{"formula": "Ge (germanium)", "sg": "#12", "xc": "BEEF-vdW", "average volume per atom [A^3/atom]": 26.1, "lab value": "Ge (Fd-3m): volume = 22.64 Å³/atom (298 K, diffraction)"}
{"formula": "Na3VSe4", "sg": "#71", "xc": "PBEsol", "electron effective mass [m₀]": 1.56}
{"formula": "Sc4Ni3In", "sg": "#166", "case": "fixed Sc4Pd3In cell", "xc": "PBEsol+DMFT", "largest screened d-shell local moment in the paramagnetic phase [Bohr magnetons]": 0.111, "maximum equal-time d-shell moment [Bohr magnetons]": 1.025, "quasiparticle mass enhancement 1/Z": 1.212}
{"formula": "ordered Ga0.75Al0.25N", "sg": "#156", "case": "uniaxial ε_[0001] = +1.6%, ε_⊥ = 0", "xc": "r2SCAN", "electron effective mass [m₀]": 0.21}